Calculations on In4CN2O (space group I-42m, no. 121) with PBEsol on HSE06 bands+SOC yield an isotropically averaged electron mobility μe at 300 K of 4460 cm² V⁻¹ s⁻¹, a basal-plane electron mobility at 300 K of 4721 cm² V⁻¹ s⁻¹, an electron mobility (∥ c, 300 K) of 3937 cm² V⁻¹ s⁻¹, a directionally averaged hole mobility at 300 K of 28.43 cm² V⁻¹ s⁻¹, a hole mobility perpendicular to the c axis at 300 K of 26.57 cm² V⁻¹ s⁻¹ and an out-of-plane (c-axis) hole mobility at 300 K of 32.15 cm² V⁻¹ s⁻¹.
Calculations on CuIn2SnBi (space group P3m1, no. 156) with PBEsol yield a density of states within about 0.2 eV of the Fermi energy of 0.520 states/eV per atom.
Calculations on Ni3Zn (space group Pm-3m, no. 221) with OFR2 yield an average volume per atom of 10.9 Å^3/atom.
Calculations on Ti2MoS4Se2 (space group P-6m2, no. 187) with r²SCAN+D3(BJ) (remark: without LO-TO splitting) yield a highest Γ-point phonon frequency of 410 cm^-1.
With MACE-MPA-0 (machine-learned potential), we obtain for ZrRh3B (space group Pm-3m, no. 221) (remark: without LO-TO splitting) a highest Γ-point phonon frequency of 555 cm^-1.
With r2SCAN, we obtain for K4SSe (space group R-3m) a formation energy of -1.28 eV atom⁻¹.
With PBEsol, we obtain for ScHfSnN (space group P6_3mc, no. 186) a lowest Γ-point phonon frequency excluding acoustic modes (imaginary reported as negative) of 57.60 cm^-1, a phonon resistivity ρph perpendicular to c at T = 300 K of 14.48 uOhm cm, a c-axis electron-phonon resistivity at 300 K of 31.96 uOhm cm, a λe-ph of 0.363 and a mean free path of electrons at 300 K of 8.619 nm.
With HSE06, we obtain for Ru3ZnSiGe (space group I4/mmm, no. 139) a bulk modulus K of 232 GPa.
Calculations on Pb4AsI5 (space group C2/m, no. 12) with HSE06 yield a formation energy of -0.63 eV atom⁻¹.
With HSE06, we obtain for Zn3Al (space group Imm2, no. 44) a formation energy of 0.06 eV atom⁻¹.
Calculations on Hf2TiRu3Fe3Sn3 (space group Imm2, no. 44) with HSE06 yield a calculated band gap Eg of 1.20 eV.
With LDA, we obtain for CuGaSn (space group Fmmm) a calculated band gap Eg of 0.00 eV.
In the lab, MgTe (P63mc) shows a volume of 32.42 Å³/atom (diffraction). Calculations on wurtzite MgTe with PET-MAD-S 1.6 (machine-learned potential) yield an average volume per atom of 33.8 Å^3/atom.
With HISS, we obtain for MgCd2Be2Te5 (space group I-4m2) a calculated band gap Eg of 2.78 eV.
With HSE06, we obtain for Pt2NiCuAl2 (space group R3m, no. 160) a calculated band gap Eg of 0.00 eV.
With HISS+SOC, we obtain for Ga3AlBP5 (space group R3m, no. 160) a calculated band gap Eg of 1.98 eV.
With LDA, we obtain for LiCdBi (space group F-43m, no. 216) a Hill shear modulus of 18.61 GPa, a polycrystalline Young's modulus (Hill) of 48.55 GPa, an elastic constant C11 of 58.98 GPa, an elastic constant C12 of 32.55 GPa, an elastic constant C44 of 23.41 GPa and a Poisson's ratio from the Hill-averaged bulk and shear moduli of 0.304.
Calculations on WCr2 (space group Fmmm, no. 69) with TM yield a density of states within about 0.4 eV of the Fermi energy of 0.677 states/eV per atom.
With r²SCAN50, we obtain for Cs2NaRhF6 (space group Fm-3m, no. 225) (biaxially strained by +3% in the (001) plane) a calculated band gap Eg of 8.83 eV.
With LDA, we obtain for Cs2Na2TiTe4 (space group C222, no. 21) (remark: doubtful: it includes the strain energy of another functional's geometry) a formation energy of -0.90 eV atom⁻¹.
With PBEsol, we obtain for YSc2In2N5 (space group R-3m, no. 166) (remark: without LO-TO splitting) a highest Γ-point phonon frequency of 598 cm^-1.
Calculations on SrLaZn3In (space group P3m1, no. 156) with MACE-MPA-0 (machine-learned potential) yield a bulk modulus K of 36 GPa.
Calculations on SrPbMgO2ICl (space group Cm, no. 8) with MACE-MPA-0 (machine-learned potential) yield an average volume per atom of 24.7 Å^3/atom.
With HSE12, we obtain for AuInPd (space group F-43m, no. 216) (remark: doubtful: the cell and its end members may not have kept one structure) an AuIn2–AuPd2 mixing energy (Fm-3m endmembers as reference) of -289.9 meV atom⁻¹.